Computed values

A nanosheet of W2S3Te was studied in PBEsol (remark: doubtful), where its conduction band minimum below the vacuum level equals 4.2 eV. Within HISS, a neutral oxygen monovacancy (VO) (site 2 of 5) in triclinic iron pyroborate (Fe2B2O5) [P-1] (36-atom cell) is found to have a net spin magnetization integrated over the cell of 32 Bohr magnetons and a maximum site-projected spin moment of 3.624 Bohr magnetons. rhombohedral Hf2ZrNbN4 [R-3m] was studied in MS-B86bl, where its N(E) within ~0.2 eV of EF equals 0.337 states/eV per atom. tetragonal NaLiTi2Ir2Sn2 [P-4m2] was studied in r2SCAN, where its optical transition energy (median) equals 3.159 eV and its ΔE_mix vs. F-43m LiTiIrSn and F-43m NaTiIrSn equals 7.980 meV per atom. Zr substituting for Ga in V2GaC [P63/mmc] (1 in 8) was studied in PBEsol, where its N(E) within ~0.4 eV of EF equals 0.589 states/eV per atom. The (10-10) surface of Sr2CdO3 [P-3m1] (6.1 Å film) was studied in SCAN+rVV10 (remark: doubtful: it includes the strain energy of another functional's geometry), where its surface energy equals 1.4 J m-2. A (100)-oriented surface of tetragonal Mg3Ge2 [P43212] (8.0 Å film) was studied in r2SCAN, where its N(E) within ~0.2 eV of EF equals 0.148 states/eV per atom. trigonal CuZnAs [P-3m1] was studied in PET-MAD-S 1.6 (machine-learned potential), where its incompressibility equals 87 GPa. Within MACE-MPA-0 (machine-learned potential), a (010)-oriented surface of monoclinic Ni2GaS3 [Cc] (16.2 Å film) is found to have a surface energy of 0.5 J m-2. Within AK13, a neutral hydrogen monovacancy (VH) (1-fold site) in monoclinic Sr2H3B5O11 [C2] (42-atom cell) is found to have a net spin magnetization integrated over the cell of 1 Bohr magnetons and a maximum site-projected spin moment of 0.754 Bohr magnetons. Within rev-vdW-DF2, Ti substituting for Hf in a sheet of HfS2 (11.1% Ti) is found to have a calculated widest DOS gap near the Fermi level EF of 0.980 eV and a calculated ε(lowest unoccupied) − ε(highest occupied) of 0.980 eV. Within r2SCAN+rVV10, a (110)-oriented surface of monoclinic TaNi5 [C2/m] (12.8 Å film) is found to have a N(E) within ~0.2 eV of EF of 0.835 states/eV per atom. Within HSE06, a (100)-oriented surface of beta-lead dioxide [P42/mnm] (5.0 Å film) is found to have a calculated minimum direct band gap of 1.872 eV. A (110)-oriented film of GdCu2In (about 9 Å thick, with Ti for the outermost Gd) was studied in HSE06, where its work function φ equals 4.1 eV. Mercury substituting for lithium (HgLi) (9-fold site) in hexagonal lithium antimonide (4.17% Hg) was studied in r2SCANh, where its calculated widest DOS gap near the Fermi level EF equals 0.395 eV and its calculated ε(lowest unoccupied) − ε(highest occupied) equals 0.000 eV. Experimentally, Li3Sb (hexagonal, P63/mmc) has a band gap of 1.0 eV (n-type). Within HISS, a (010)-oriented surface of monoclinic ZnSnPSb [Cc] (8.4 Å film) is found to have an E_vac − E_VBM of 5.4 eV. Within HSE06, Mg substituting for V in ZnV2O6 [C2] (1 in 8) (remark: doubtful) is found to have a calculated widest DOS gap near the Fermi level EF of 1.452 eV. In the lab, undoped ZnV2O6 (C2/m) shows a band gap of 2.09 eV (powder, diffuse reflectance). Within PET-MAD-S 1.6 (machine-learned potential), chlorine substituting for tellurium (ClTe) (site 1 of 2) in monoclinic Cd7S2Se3Te2 [Cm] (1 in 6) is found to have a substitutional energy of -0.6 eV. The (100) surface of SnSeTe [C2/m] (11.6 Å film) was studied in LDA, where its work function φ equals 5.4 eV. orthorhombic Sc4FeCo3 [Fmmm] was studied in PBEsol (remark: doubtful: it relaxed to a cell whose proportions differ from the given one's by over 8%), where its average volume per atom equals 14 Å3/atom. A (100)-oriented surface of tetragonal Ba2Mn3As2O2 [I4/mmm] (7.8 Å film) was studied in PBEsol (remark: not the ground state), where its surface energy equals 1.0 J m-2. A (11-20)-oriented surface of hexagonal Ta2WMoP4 [P-6m2] (8.1 Å film) was studied in r2SCAN, where its surface energy equals 2.6 J m-2. Within r2SCAN+rVV10, cobalt substituting for iron (CoFe) in monoclinic LiMgFeO3 [C2] (1 in 8) is found to have a net spin magnetization integrated over the cell of 1 Bohr magnetons and a maximum site-projected spin moment of 3.995 Bohr magnetons. Within HSE06, bismuth substituting for tin (BiSn) in tetragonal copper cobalt tin selenide (Cu2CoSnSe4) [I-42m] (1 in 4) (remark: doubtful: it includes the strain energy of another functional's geometry) is found to have a substitutional energy of 1.3 eV. A neutral palladium monovacancy (VPd) (5-fold site) in orthorhombic Ba2Pd3Ga4Sn [C222] (30-atom cell, from the pure elements) was studied in r2SCAN+SOC (remark: doubtful: it includes the strain energy of another functional's geometry), where its defect formation enthalpy ΔHf equals 1.7 eV. Within HSE06, tetragonal CuAgO2 [I4122] is found to have an average volume per atom of 13 Å3/atom. Measurements on CuAgO2 (R-3m) find a volume of 12.39 Å³/atom (diffraction). A neutral native tin interstitial (Sn_i) in orthorhombic MgSn3Zn2O6 [Pmm2] (24-atom cell, from the pure elements) was studied in r2SCAN+rVV10 (remark: doubtful: it includes the strain energy of another functional's geometry), where its defect formation enthalpy ΔHf equals 2.9 eV. Within PBEsol, Ta2S3 [P21/m] is found to have an incompressibility of 110 GPa. Within SCAN+rVV10, a (010)-oriented surface of monoclinic InGa4P4As [Cm] (7.9 Å film) is found to have a conduction band minimum below the vacuum level of 4.1 eV. Within r2SCAN+SOC, a (100)-oriented surface of tetragonal LaIr2B2C [I4/mmm] (9.6 Å film) is found to have a surface energy of 2.1 J m-2. A (100)-oriented surface of tetragonal Ta2NbGe2 [P4/mbm] (10.2 Å film) was studied in HSE06, where its calculated VBM–CBM gap equals 0.0 eV. Neutral interstitial nitrogen (N_i) in cubic RhCu7 [Fm-3m] (32-atom cell) was studied in r2SCAN, where its largest atomic shift in the host crystal equals 0.142 Å.